DFT results

* La2O2Te in I4/mmm, on the r2SCAN structure: r²SCAN0 calculated energy gap 3.72 eV
* Si (silicon): HSE06 modulus of elasticity in shear (isotropic) 68.6 GPa, Young's modulus (isotropic average) 167 GPa, isotropic Poisson's ratio 0.216, elastic stiffness c11 169 GPa, elastic stiffness c12 62.4 GPa, elastic stiffness c13 62.4 GPa [experiment: shear modulus = 68.9 GPa, Young's modulus = 169 GPa (single crystal, bulk crystal), Poisson's ratio = 0.28 (diamond cubic, 300 K, (100) orientation), C11 = 166 GPa (diamond, ultrasonic wave propagation), C12 = 64 GPa (cubic, single crystal, 298 K), C13 = 67.4 GPa (single crystal, sample axes, axes 1 and 2 not cube axes, laser ultrasonics group velocity)]
* ilmenite FeTiO3 in R-3: r²SCAN+rVV10 atomic volume 10.2 Å3/atom [experiment: volume = 10.53 Å³/atom (diffraction)]
* ferroelectric sodium nitrite: r²SCAN, Reuss's bound, as under hydrostatic pressure bulk modulus 29 GPa [experiment: bulk modulus = 21.9 GPa (single crystal, X-ray diffraction in a diamond anvil cell)]
* ZnO (zinc oxide): revTPSS (remark: without LO-TO splitting) top zone-centre optical mode 523 cm^-1 [experiment: highest zone-centre phonon = 551.7 cm⁻¹ (single crystal, 10 K, inelastic neutron scattering)]
* inverse spinel magnesium ferrite in Imma, on the r2SCAN+U structure: LC-ωPBE calculated energy gap 8.00 eV
* B4C (boron carbide) in Cm: PBE modulus of elasticity in shear (isotropic) 199 GPa, Young's modulus (isotropic average) 466 GPa, isotropic Poisson's ratio 0.173 [experiment: B4C (R-3m): shear modulus = 197.3 GPa (ceramic, 298 K, ultrasonic), Young's modulus = 450 GPa; B4C (phase not stated): Poisson's ratio = 0.17 (ceramic, hot pressed, minor secondary phases, porosity below 0.1%, dynamic)]
* filled skutterudite LaRu4Sb12: BLYP ΔHf -0.22 eV per atom
* KInS2 in C2/c: MS2 ΔHf -1.02 eV per atom
* CsGdCdSe3 in Cmcm, on the r2SCAN+rVV10 structure: B3LYP calculated energy gap 3.44 eV [experiment: band gap = 2.54 eV (single crystal, (001) face)]
* CeNiC2 in Amm2: HSEsol, Reuss's bound, as under hydrostatic pressure bulk modulus 140 GPa
* HgCl2 (mercury(II) chloride) in Pnma, on the r2SCAN+rVV10 structure: GLLB-SC calculated energy gap 4.79 eV [experiment: band gap = 4.4 eV]
* Cu6Sn5 in C2/c: MS2 unit cell dimension a 10.995 Å, b-axis lattice constant 7.294 Å, c lattice constant 9.801 Å, β 98.32 ° [experiment: a = 11.022, b = 7.282, c = 9.827 Å (on the paper's own axes)]
* AsSeI in P21/c: BEEF-vdW (remark: it relaxed far from the starting structure) atomic volume 36.8 Å3/atom [experiment: volume = 30.09 Å³/atom (diffraction)]
* Ag2MoO4 (silver molybdate) in Fd-3m: revTPSS (remark: without LO-TO splitting) top zone-centre optical mode 834 cm^-1 [experiment: highest zone-centre phonon = 873 cm⁻¹ (powder, micro-Raman)]
* ZnWO4 in P2/c: r²SCAN+rVV10, corrected for spin-orbit coupling ΔHf -2.17 eV per atom [experiment: formation enthalpy = -293 kcal/mol, or -2.12 eV/atom (298 K)]